Calculated properties

* paraelectric antimony sulfide iodide [#62], neutral Cu interstitial, 24 atoms per supercell: HSE06+D3(BJ) calculated widest gap near the Fermi level 2.081 eV, calculated gap between filled and empty levels 0.000 eV; vs expt.: undoped SbSI (paraelectric orthorhombic Pnma): band gap 1.89 eV (single crystal, 300 K, optical absorption spectroscopy)
* Al2B3N5 [Imm2], Ga substituting for B (site 2 of 2), 6.67% Ga: HISS (remark: doubtful: the cell isn't fully relaxed) calculated widest gap near the Fermi level 5.277 eV, calculated gap between filled and empty levels 5.277 eV
* Mo₄Se₅Te₃ [#8]: HSE06+D3(BJ) calculated widest gap near the Fermi level 1.159 eV, calculated gap between filled and empty levels 1.159 eV
* In₂Ga₂Al₃Sb₇ [#1], neutral vacancy on the In sublattice (site 1 of 2), 28 atoms per supercell: r²SCAN+D3(BJ)-ATM (remark: doubtful: the moment doesn't fit the electron count, so bands are partly filled on this k-mesh) calculated widest gap near the Fermi level 0.684 eV, calculated gap between filled and empty levels 0.000 eV
* Ca5As4P4 [C2/m], Bi substituting for As, 1 in 8: DFT (PBEsol) calculated widest gap near the Fermi level 0.566 eV, calculated gap between filled and empty levels 0.566 eV
* SiO₂ (silicon dioxide) [#12], Si-site Al (site 2 of 3), 1/12 substitution: HSE06 hybrid DFT calculated widest gap near the Fermi level 6.556 eV, calculated gap between filled and empty levels 0.560 eV, net spin moment of the cell 1 μB, largest spin moment on one atom 0.244 μB; vs expt.: undoped SiO2 (phase not stated): band gap 9.0 eV (300 K)
* Ca₂Ta₂O₇ (calcium pyrotantalate) [#227]: PBEsol0 calculated widest gap near the Fermi level 4.506 eV, calculated gap between filled and empty levels 4.506 eV
* geikielite (MgTiO3) [R-3], Lu substituting for Ti, 1 in 8: MS1 calculated widest gap near the Fermi level 3.727 eV, calculated gap between filled and empty levels 0.000 eV; vs expt.: undoped MgTiO3 (geikielite, R-3): band gap 3.7 eV